DFT results

According to LAK, rhombohedral ordered Pb3P0.5As1.5 (R-3m) (+1.5% biaxial (0001) strain at constant perpendicular cell length) (remark: doubtful: the k-mesh, or the interpolation on it, may be too coarse) has a D(E_F) of 0.096 states/eV per atom.
At the PET-MAD-S 1.6 (machine-learned potential) level, cubic YPdCd (F-43m) shows a volume of 24.4 Å^3/atom.
At the optB88-vdW+U level, rhombohedral MnCdC2O6 (R-3) (cell parameters taken from MnFeC2O6) shows a magnetic moment per atom of 0.50 Bohr magnetons per atom.
At the LDA level, cubic VCo2Ge (Fm-3m) shows a magnetic moment per atom of 0.57 Bohr magnetons per atom.
At the SCAN level, SrCeO3 (P3m1) (remark: doubtful) shows an effective mass of electrons of 9.03 m0.
At the PBEsol level, cubic Fe2GeS4 (Fd-3m) ((001) plane strained biaxially by -0.8%) shows a DOS within ~0.4 eV of E_F of 0.559 states/eV per atom, an energy difference ΔE with respect to the unstrained lattice of 1.146 meV/atom and a mean in-plane stress σ_∥ (positive = tensile) of -1.351 GPa.
At the PET-OMAD-S (machine-learned potential) level, orthorhombic Ge2Si (Imma) ([001]–[100] shear strain: +0.75%) shows an energy difference ΔE with respect to the unstrained lattice of 0.222 meV/atom and a shear stress τ of 0.419 GPa.
According to SCAN, tetragonal RuPt2Ni (P4/mmm) ([110] axis strained uniaxially by -3.6%) (remark: doubtful) has a Fermi velocity averaged over the Fermi surface of 3.137 10⁵ m/s.
At the SevenNet-l3i5 (machine-learned potential) level, CaPd2As2 (I4/mmm) shows a volume of 19.5 Å^3/atom.
At the PBE level, trigonal PbSi3C4 (P3m1) shows a volume of 12.3 Å^3/atom.
At the LDA level, tetragonal CoNi2Fe (P4/mmm) shows a magnetic moment per atom of 1.38 Bohr magnetons per atom.
At the PBE level, orthorhombic ordered Hf0.25Zr0.75Si (Pmm2) shows a DOS within ~0.2 eV of E_F of 0.417 states/eV per atom.
At the PW91 level, tetragonal ScH2F (P4/mmm) shows a compression modulus of 57 GPa.
According to AM05, orthorhombic Ti4CoAl7 (Imm2) ((001) plane strained biaxially by -1.5%) has a volume of 14.7 Å^3/atom.
According to PBEsol, tetragonal ordered Zr0.5Ti0.5O2 (P4/mmm) has an a of 3.488 Å, a c-axis length of 4.939 Å, a density of 5.614 g/cm^3 and a mean nearest-neighbor separation of 2.119 Å. Experimentally, Zr0.5Ti0.5O2 (orthorhombic, Pbcn) has a density of 5.15 g/cm³ (theoretical density from unit cell).
According to PBEsol, hexagonal AgMgN (P63/mmc) has a formation energy of 0.23 eV atom⁻¹.
At the r2SCAN level, triclinic Rb6FeGe2O8 (P-1) shows a maximum local spin moment of 3.630 μB.
At the PBE level, orthorhombic BaSrTi2O6 (Pmm2) shows an effective mass of electrons of 0.60 m0.
According to PBEsol, rhombohedral Sc2Al2C2Ge (R3m) has a DOS within ~0.2 eV of E_F of 0.531 states/eV per atom.
At the PBE level, GaAlP2 (Pmc21) shows a m_h* (harmonic average over directions) of 0.340 m0.
At the LDA level, Cu3Rh (R-3m) shows a DOS within ~0.2 eV of E_F of 0.690 states/eV per atom and a Fermi velocity averaged over the Fermi surface of 4.155 10⁵ m/s.
At the PBEsol level, a sheet of ZrSnSe4 (+1% biaxial strain in its plane) shows a DOS within ~0.2 eV of E_F of 0.200 states/eV per atom, an energy difference ΔE with respect to the unstrained lattice of 1.556 meV/atom and an average in-plane stress σ_2D (+ tensile, − compressive) of 0.687 N/m.
At the LDA level, berndtite (SnS2) (P-3m1) ((0001) plane strained biaxially by -1.6%) shows a volume of 21.4 Å^3/atom.
According to HSE06@PBE, a sheet of Mo3S5Te has a calculated smallest direct gap of 1.234 eV.
At the PBE+D3(BJ) level, monoclinic BiSbSeTe2 (Cm) ((001) plane strained biaxially by +2%) (remark: doubtful: the gap is so narrow that the bands may be inverted) shows an effective mass of electrons of 0.11 m0.
According to PBEsol, rhombohedral Mn2ZrGeO6 (R3) has an effective mass of electrons of 1.30 m0.
According to PET-OMat-S (machine-learned potential), orthorhombic VZr2TaSi4 (Pmm2) has a volume of 16.7 Å^3/atom.
According to PBEsol, trigonal In2GaP2Bi (P3m1) has a volume of 27.3 Å^3/atom.
At the r2SCAN level, ε-MoO3 (remark: doubtful: it includes the strain energy of another functional's geometry) shows an energy relative to the Cmcm phase of -20.17 meV/atom.
According to MACE-MPA-0 (machine-learned potential), monoclinic BaS2 (C2/c) has a volume of 30.7 Å^3/atom. Measurements on BaS2 (C2/c) find a volume of 29.04 Å³/atom (diffraction).
According to HSE06@PBE, monoclinic GeSi2N4 (P21/m) ((001) plane strained biaxially by +2%) has a calculated smallest direct gap of 4.948 eV.
At the PBEsol level, rock-salt CsBr (Fm-3m) shows a volume of 46.5 Å^3/atom.